Compound  Space group  Functional  Volume per atom [A^3/atom]  experimental value
palladium hafnium oxide (PdHfO4)  P2/c, monoclinic  DFT-r2SCAN  11.4  -
aluminum boride (Al3B2)  R-3m, rhombohedral  DFT-r2SCAN  11.8  -
barium tungsten fluoride (BaWF8)  P4nc, tetragonal  DFT-r2SCAN  14.2  -
barium nickel oxide (Ba3Ni2O5)  Cmcm, orthorhombic  r2SCAN+U  17.1  -
intermetallic Mn2PdBi2  P3m1, trigonal  r2SCAN+rVV10  22.3  -
SrMg2In2N4  P4/m  DFT-r2SCAN  14.8  -
sodium manganese phosphide (Na3Mn2P3)  P21, monoclinic  DFT-r2SCAN  19.7  -
CuV12O30  C2/m  DFT-r2SCAN  12.5  -
CsCl-type IrGa  Pm-3m  DFT-r2SCAN  13.9  volume = 13.55 Å³/atom (diffraction)
lithium yttrium oxide (LiYO2)  Pnma, orthorhombic  DFT-r2SCAN  12.4  LiYO2 (P21/c): volume = 12.87 Å³/atom (diffraction)
strontium iron nitride (Sr3Fe3N5)  P-1, triclinic  DFT-r2SCAN  14.8  -
intermetallic Zr2Fe3Al  P63/mmc, hexagonal  DFT-PBEsol  14.3  -
Ag3B7O13Cl  F-43c, cubic  DFT-r2SCAN  9.8  -
Na4CaCd3Zr2O10  P-1, triclinic  PBE0  12.8  -
intermetallic TiMn2  Cmcm, orthorhombic  DFT-r2SCAN  14.1  TiMn2 (P63/mmc): volume = 13.27 Å³/atom (diffraction)
zirconium indium boride (Zr2InB2)  P-6m2, hexagonal  DFT-r2SCAN  15.3  -